First-principles data

Crystal & Symmetry & Method & Formation energy per atom [eV per atom] & observed \\
\hline
NaMgF3 & R-3c, No. 167 & r2SCAN0 & -3.58 & NaMgF3 (Pnma): formation enthalpy -1716 kJ/mol (298 K) \\